Calculated properties

compound & space group & case & functional & remark & result & experimental value \\
\hline
MoSi7C8 & R3m & - & PET-OMAD-S (machine-learned potential) & - & G_VRH 139.9 GPa; E_Hill 344.6 GPa; second-order elastic constant C11 422.0 GPa; second-order elastic constant C12 116.5 GPa; second-order elastic constant C13 88.81 GPa; second-order elastic constant C33 493.3 GPa & - \\
ordered Mg0.125Cd0.375Zn0.5Se & P3m1 & - & PBE & - & density 4.955 g/cc; average distance from each atom to its closest neighbor 2.530 Å; length of lattice vector a 8.378 Å; c-axis length 6.918 Å; average distance between Cd and its 4 nearest neighbours 2.650 Å; average distance between Mg and its 4 nearest neighbours 2.570 Å & - \\
HfZrWN3 & Imm2 & (010) surface, 6.7 Å film & PBE & - & average DOS within approximately ±0.2 eV of the Fermi level 0.491 states/eV per atom & - \\
Ni2Cu3 & Immm & (001) surface, 18.6 Å film & PBEsol & - & surface energy per unit area 2.03 J/m2 & - \\
AuCuAl4 & Cmme & cadmium replacing aluminum (CdAl) (next to 11 Al and 4 Cu), dopant: Cd, 12.5% & PBE & - & average DOS within approximately ±0.4 eV of the Fermi level 0.391 states/eV per atom & - \\
ordered Ga0.5Al0.5Sb0.25P0.75 & P3m1 & - & LDA & doubtful: it includes the strain energy of another functional's geometry & GaAlP2–GaAlSb2 mixing energy (P3m1 endmembers as reference) 75.64 meV atom⁻¹ & - \\
Lu2Pt2BiSb & R3m & (11-20) surface, 6.9 Å thick film & PBE & doubtful: it includes the strain energy of another functional's geometry & surface energy per unit area 1.16 J/m2 & - \\
cobalt antimony sulfide (CoSbS) & P2_13 & neutral cobalt-site vacancy (VCo), calculated in a cell of 24 atoms & LAK & - & calculated maximum gap around the Fermi energy 0.215 eV; calculated E_LUMO − E_HOMO 0.000 eV & undoped CoSbS (Pbca): band gap = 0.69 eV (polycrystal, Arrhenius slope of the intrinsic resistivity above 700 K) \\